Computed values

| compound | symmetry | system | functional | remark | result | expt. |
|---|---|---|---|---|---|---|
| yttrium gold copper silicide (YAuCuSi2) | I-4m2 | - | DFT (r2SCAN) | - | ρ_0λ along c 19.98 10⁻¹⁶ Ω m² | - |
| aluminum sulfide (Al2S3) | Pbcn | with the lattice vectors of Ga2S3 | SCAN+rVV10 | - | calculated band gap 3.2 eV | unstrained Al2S3 (P61): band gap = 4.1 eV |
| barium tantalum tin oxide (Ba2TaSnO6) | Fm-3m | - | DFT (PBEsol) | without LO-TO splitting | highest Γ-point phonon frequency 760 cm^-1 | - |
| Sc3Y2GaN6 | P3m1 | on the lattice of Sc3In2GaN6 | r2SCAN+D3(BJ) | - | calculated band gap 2.3 eV | - |
| ordered AgGaS1.5Te0.5 | C2 | (010) biaxial strain, ε = -0.75% | PET-OMat-S (machine-learned potential) | - | lowest zone-center optical phonon frequency (negative if imaginary) 26.61 cm^-1 | - |
| titanium zinc silicide (Ti3Zn2Si) | P4/mmm | - | DFT (PBEsol) | - | lowest zone-center optical phonon frequency (negative if imaginary) 108.4 cm^-1 | - |
| ZnS | P63mc | - | DFT (r2SCAN) | - | lowest zone-center optical phonon frequency (negative if imaginary) 20.39 cm^-1; average high-frequency dielectric constant 5.425; directionally averaged long-wavelength refractive index 2.329; optical anisotropy Δn (n_e − n_o) 0.003 | ZnS (phase not stated): electronic permittivity = 5.2 (optical dielectric constant); ZnS (wurtzite, P63mc): size of the birefringence = 0.004 (single crystal, at 1400 nm); ZnS (β, F-43m): refractive index = 2.4 |
| ordered Sr0.5Ca1.5SnO4 | Pm | - | MACE-MPA-0 (machine-learned potential) | - | bulk modulus 113 GPa | - |
| delafossite AlAgO2 | R-3m | (0001) biaxial strain, ε = -0.5% | DFT (LDA) | - | strain-induced change in total energy 0.837 meV atom⁻¹; direction-averaged in-plane stress σ_ip (positive for tension) -2.013 GPa | - |
| Pd2AuZn3 | P4/mmm | at 5 GPa | AM05 | - | cell volume per atom 14 A^3/atom | - |
| CaS2O6 | R3 | - | SevenNet-0+D3(BJ) (machine-learned potential) | - | lowest zone-center optical phonon frequency (negative if imaginary) 101.1 cm^-1 | - |
| Cs2SrMg2S4 | C2/m | - | DFT (LDA) | - | conduction-band effective mass 0.28 m_e | - |
| HfPt4 | I4/m | on the lattice of VPt4 | DFT (PBEsol) | without LO-TO splitting | highest Γ-point phonon frequency 186 cm^-1 | - |
| Rb2Li2CaZnSe4 | C222 | +2.25% shear strain between [010] and [001] | DFT (r2SCAN) | - | average nearest-neighbor distance 2.763 Å; shortest Se nearest-neighbour distance 2.497 Å; longest Se–X distance (X = first-shell neighbor) 2.779 Å | - |
| BaGe2O5 | C2/c | - | DFT (r2SCAN) | doubtful | orientationally averaged effective hole mass (harmonic average) 3.202 m_e | - |
| ordered Cd0.5Zn0.5Sn0.5Ge0.5O2 | Pm | - | GW (G0W0@r2SCAN) | - | calculated band gap 1.5 eV | - |
| Ta-Pd-Pt compound Ta4Pd5Pt | Cmmm | - | DFT (r2SCAN) | - | cell volume per atom 16 A^3/atom | - |
| rock-salt ZrN | Fm-3m | -1.6% biaxial strain in the (110) plane | OFR2 | - | density of states within about 0.2 eV of the Fermi energy 0.323 states/eV per atom; average v_F 10.21 10⁵ m/s; strain-induced change in total energy 9.616 meV atom⁻¹; direction-averaged in-plane stress σ_ip (positive for tension) -8.387 GPa | - |
| AlGa3BAs5 | Imm2 | - | GFN1-xTB (tight binding) | without LO-TO splitting | highest Γ-point phonon frequency 520 cm^-1 | - |
| MgCdZn2TeSe3 | Cm | +2.25% shear strain between [010] and [001] | DFT (r2SCAN) | without LO-TO splitting | highest Γ-point phonon frequency 295 cm^-1 | - |
| Ba2LuAsO6 | Fm-3m | - | PET-OMat-S (machine-learned potential) | - | arithmetic mean of the Voigt and Reuss shear moduli 90.43 GPa; polycrystalline Young's modulus (Hill) 223.4 GPa; C11 253.2 GPa; C12 84.66 GPa; C44 94.78 GPa; Poisson's ratio ν_H in the Hill approximation 0.236 | - |
| potassium copper carbide (KCuC2) | P4/mmm | - | DFT (r2SCAN) | - | formation energy from the elements 0.2 eV per atom | - |
| Bi2TeSe2 | C2/m | - | DFT (LDA) | - | cell volume per atom 29 A^3/atom | Bi2TeSe2 (R-3m): volume = 29.43 Å³/atom (diffraction) |
| RuAl2 | Fddd | - | DFT (PBEsol) | without LO-TO splitting | highest Γ-point phonon frequency 470 cm^-1 | - |
| Mn-Ni compound MnNi5 | Cmmm | - | HISS | doubtful | lowest zone-center optical phonon frequency (negative if imaginary) 146.6 cm^-1 | - |
| potassium lithium phosphide (KLi2P) | R3m | - | DFT (LDA) | doubtful | orientationally averaged effective hole mass (harmonic average) 0.585 m_e | - |
| kotulskite (PdTe) | P63/mmc | +2.4% biaxial strain in the (10-10) plane, other dimensions held | PET-MAD-S 1.6 (machine-learned potential) | - | strain-induced change in total energy 14.03 meV atom⁻¹; direction-averaged in-plane stress σ_ip (positive for tension) 4.002 GPa | - |
| ZnAg2GeS4 | Pc | - | DFT (PBEsol) | - | bulk modulus 69 GPa | - |
| SnCdPAs | I212121 | - | N12 | doubtful: the gap is so narrow that the bands may be crossed or inverted | calculated band gap 0.1 eV | - |
| CdSiBi2 | I-42d | uniaxial strain ∥ [100]: +1% | DFT (LDA) | - | cell volume per atom 32 A^3/atom | - |
| AlGa4N2P3 | R3m | - | DFT (PBEsol) | - | cell volume per atom 16 A^3/atom | - |
| magnesium mercury telluride (MgHg2Te3) | Imm2 | at 6 GPa | hybrid DFT (HSE06) | - | cell volume per atom 31 A^3/atom | - |